Calculated properties

1. ZnRuMg [Amm2, No. 38]: PET-OMat-S (machine-learned potential) bulk modulus B 126 GPa
2. Al$_3$CuAg$_2$Mo$_2$ [P4mm, No. 99]: PET-MAD-S 1.6 (machine-learned potential) bulk modulus B 150 GPa
3. La2SeSF2 [P21/m], 2 + 2 superlattice: SevenNet-l3i5 (machine-learned potential) bulk modulus B 90 GPa
4. HgMg$_2$As$_2$ [P3m1, No. 156]: PET-OMat-S (machine-learned potential) bulk modulus B 53 GPa
5. PtPdYb$_2$Sb$_2$ [P$\bar{4}$m2, No. 115], 1/1 superlattice: r2SCAN meta-GGA bulk modulus B 89 GPa
6. MnCoNi2 [P4/mmm]: PET-OMat-S (machine-learned potential) bulk modulus B 156 GPa
7. MgZnS2 [P3m1], 2 + 2 superlattice: DFT (PBEsol) bulk modulus B 67 GPa
8. ordered Hf$_2$Zr$_{0.5}$Ti$_{0.5}$N [Cmmm, No. 65], 1/1 superlattice: PET-OMAD-S (machine-learned potential) bulk modulus B 132 GPa
9. InFeCrY$_2$ [Pmma, No. 51], 2/2 superlattice: DFT (PBEsol) bulk modulus B 84 GPa
10. AlCoBe$_4$ [F$\bar{4}$3m, No. 216]: DFT (PBEsol) bulk modulus B 159 GPa
11. ordered LaZn$_{0.5}$Cd$_{0.5}$Si [Imm2, No. 44], 1/1 superlattice: PET-MAD-S 1.6 (machine-learned potential) bulk modulus B 63 GPa
12. TiMg$_2$GeO$_6$ [C2/m, No. 12], 1/1 superlattice: SevenNet-0 (machine-learned potential) bulk modulus B 152 GPa
13. V$_5$Nb$_5$Ta$_2$ [P2/c, No. 13], 2/2 superlattice: PET-OMat-S (machine-learned potential) bulk modulus B 171 GPa
14. AgCuPd$_4$La$_4$ [Pmma, No. 51], 2/2 superlattice: PET-OMat-S (machine-learned potential) bulk modulus B 59 GPa
15. ordered Sc$_2$In$_{0.5}$Ga$_{0.5}$S [P$\bar{3}$m1, No. 164], 2/2 superlattice: SevenNet-l3i5 (machine-learned potential) bulk modulus B 90 GPa
16. AgCuPd$_3$Sb [Pmma, No. 51], 2/2 superlattice: PET-MAD-S 1.6 (machine-learned potential) bulk modulus B 121 GPa
17. wurtzite magnesium monosulfide [P6$_3$mc, No. 186]: DFT (PBEsol) bulk modulus B 58 GPa; vs experimental value: MgS (Fm-3m): bulk modulus 78.9 GPa (powder, high-pressure equation of state)
18. CdAs2 [I4122]: r2SCAN meta-GGA bulk modulus B 45 GPa
19. Pt$_6$PdCoSi$_2$Ge$_2$ [Pm, No. 6], 1/1 superlattice: PET-OMat-S (machine-learned potential) bulk modulus B 167 GPa
20. VGd$_2$AsO$_8$ [I$\bar{4}$m2, No. 119], 1/1 superlattice: PET-OMat-S (machine-learned potential) bulk modulus B 116 GPa
21. AlScTe$_2$ [P$\bar{6}$m2, No. 187], 2/2 superlattice: DFT (PBEsol) bulk modulus B 44 GPa
22. RhNa$_2$SbSe$_4$ [P2$_1$/m, No. 11], 2/2 superlattice: DFT (PBEsol) bulk modulus B 43 GPa
23. ordered CuAl$_{0.5}$In$_{0.5}$Br$_4$ [C2, No. 5], 1/1 superlattice: PET-OMAD-S (machine-learned potential) bulk modulus B 7 GPa
24. ordered Sc$_{0.5}$In$_{0.5}$N [Pmm2, No. 25], 3/3 superlattice: r2SCAN meta-GGA bulk modulus B 144 GPa